First-principles data

- Ge2Sb2Te5 (GST) (P1): PBEsol0 calculated bandgap 0.9 eV [experimental value: Ge2Sb2Te5 (hexagonal): optical gap 0.5 eV (indirect, r = 2, approximate, Tauc plot)]
- ScNbO4 (scandium niobate) (P-4m2): DFT (PBE) calculated bandgap 1.8 eV [experimental value: ScNbO4 (monoclinic wolframite-type, P2/c): band gap 4.8 eV (powder, UV-vis diffuse reflectance)]
- FeSb2 (iron diantimonide) (Pnnm): DFT (PBEsol) volume per atom 21 Å³ per atom [experimental value: volume 20.94 Å³/atom (diffraction)]
- ordered Hf0.5Ti0.5N (Pmmn): DFT (r2SCAN) DOS(EF) 0.283 states/eV per atom
- ordered Ga0.75Al0.25As (Amm2), P = 8 GPa: RPBE+D3 volume per atom 21 Å³ per atom
- ScGaN2 (Cm): PET-OMat-S (machine-learned potential) volume per atom 13 Å³ per atom
- Pb3Ti2O7 (I4/mmm), on the lattice of Pb3Zr2O7: DFT (r2SCAN) calculated Eg (direct) 2.200 eV
- ScSi2TaO8 (I-4m2): DFT (PBEsol) volume per atom 10 Å³ per atom
- lead titanium tin oxide (Pb2TiSnO6) (Pmm2), same cell size and shape as Ba2TiSnO6: GW (G0W0@PBE) calculated bandgap 3.1 eV
- YScAlN3 (Imm2): DFT (PBE) (remark: doubtful: it includes the strain energy of another functional's geometry) ΔEf -1.6 eV atom⁻¹
- BAlAsSb (Pmm2): DFT (PBEsol) volume per atom 21 Å³ per atom
- ordered In0.5Al0.5P0.75Sb0.25 (Amm2), same cell size and shape as In2Ga2P3Sb: DFT (PBEsol) calculated bandgap 0.0 eV
- titanium niobium aluminum carbide (Ti3Nb3Al2C4) (P3m1), uniaxial strain ε = -2% along [11-20]: PET-MAD-S 1.6 (machine-learned potential) energy difference ΔE with respect to the unstrained lattice 5.386 meV per atom, σ_uniaxial (tensile > 0) -6.729 GPa
- rutile germanium dioxide: RPBE+D3 volume per atom 10 Å³ per atom [experimental value: volume 9.26 Å³/atom (diffraction)]
- SnSe (tin selenide), free-standing 2D crystal, isotropic in-plane strain of +4.5%: revPBE CBM depth below vacuum 3.4 eV
- Co-Pt-Ni compound Co6PtNi (P4/mmm): DFT (PBEsol) near-Fermi-level density of states (DOS, window half-width ≈ 0.2 eV) 1.102 states/eV per atom, spin polarisation of the electronic states near the Fermi level -69.87 %, highest spin moment of any atom 1.753 μB